First-principles data

In experiments on the (110) surface of ZnS (F-43m), the ionisation energy is 7.5 eV ((110) face, photoemission). At the PBEsol level, the (110) surface of zinc-blende ZnS (F-43m) (9.5 Å film) shows an ionization potential of 6.02 eV. According to PBEsol, a two-dimensional (2D) nanosheet of LiSbSe$_{2}$ has an ionization potential of 4.62 eV. According to PBE, the (001) surface of HfZrO4 (P21) (10.6 Å film) has an ionization potential of 4.58 eV. At the HSE06@PBE level, the (100) surface of Si2CN4 (Aea2) (8.3 Å film) shows an ionization potential of 7.39 eV.